Simulation summary

| formula | symmetry | theory | remark | result | experiment |
|---|---|---|---|---|---|
| tetragonal BaLaMnFeO6 | No. 82 | r²SCAN | the magnetic order is undecided | largest site-resolved magnetic moment 3.79 μ_B; magnetization 0.78 T; ferromagnetic stabilization energy relative to the lowest competing magnetic order 1 meV per magnetic atom | - |
| LiFeSi | P21/m | r2SCAN+rVV10 | - | largest site-resolved magnetic moment 2.24 μ_B; magnetization 0.00 T; spin polarization ratio at the Fermi energy (absolute value) 0.0 %; ferromagnetic stabilization energy relative to the lowest competing magnetic order -52.6 meV per magnetic atom | - |
| orthorhombic LaAl | No. 63 | r²SCAN | - | largest site-resolved magnetic moment 0.04 μ_B; magnetization 0.03 T; spin polarization ratio at the Fermi energy (absolute value) 44 % | - |
| MnRhAs | Pnma | r²SCAN | - | largest site-resolved magnetic moment 3.91 μ_B; magnetization 0.97 T; spin polarization ratio at the Fermi energy (absolute value) 12 %; ferromagnetic stabilization energy relative to the lowest competing magnetic order 29 meV per magnetic atom | MnRhAs (P-62m): ordered moment 3.55 μB (for Mn, roughly, at 6 K, by neutron diffraction) |
| monoclinic MnCrO2(OH)2 | No. 9 | PBE+U | - | largest site-resolved magnetic moment 3.39 μ_B; magnetization 0.17 T; ferromagnetic stabilization energy relative to the lowest competing magnetic order -5 meV per magnetic atom | - |
| SrGdMoO4 | Cmc21 | r2SCAN+U | - | largest site-resolved magnetic moment 6.82 μ_B; magnetization 0.00 T; ferromagnetic stabilization energy relative to the lowest competing magnetic order -53 meV per magnetic atom | - |
| tetragonal Rb2LiCrF5 | No. 139 | r2SCAN+U+rVV10 | - | largest site-resolved magnetic moment 2.96 μ_B; magnetization 0.00 T; ferromagnetic stabilization energy relative to the lowest competing magnetic order -59 meV per magnetic atom | - |
| MnCo4Cd | F-43m | r²SCAN | - | largest site-resolved magnetic moment 3.84 μ_B; magnetization 1.65 T; spin polarization ratio at the Fermi energy (absolute value) 56 %; ferromagnetic stabilization energy relative to the lowest competing magnetic order 140.1 meV per magnetic atom | - |
| tetragonal MnOF3 | No. 136 | r2SCAN+rVV10 | the magnetic order is undecided | largest site-resolved magnetic moment 1.92 μ_B; magnetization 0.41 T; spin polarization ratio at the Fermi energy (absolute value) 100 %; ferromagnetic stabilization energy relative to the lowest competing magnetic order 3.1 meV per magnetic atom | - |
| Y2Co15Ni2 | C2/m | r²SCAN | - | largest site-resolved magnetic moment 1.97 μ_B; magnetization 1.29 T; spin polarization ratio at the Fermi energy (absolute value) 62 %; ferromagnetic stabilization energy relative to the lowest competing magnetic order 97 meV per magnetic atom | - |
| monoclinic MnTiI4 | No. 12 | r2SCAN+U+rVV10 | the magnetic order is undecided | largest site-resolved magnetic moment 4.61 μ_B; magnetization 0.00 T; ferromagnetic stabilization energy relative to the lowest competing magnetic order -4 meV per magnetic atom | - |
| monoclinic AgNiO2 | No. 12 | r2SCAN+U | - | largest site-resolved magnetic moment 1.52 μ_B; magnetization 0.25 T; spin polarization ratio at the Fermi energy (absolute value) 100 %; ferromagnetic stabilization energy relative to the lowest competing magnetic order 33 meV per magnetic atom | AgNiO2 (2H hexagonal, charge-ordered sqrt3 x sqrt3 cell, P6322): ordered moment 1.522 μB (for Ni, 4 K, neutron powder diffraction) |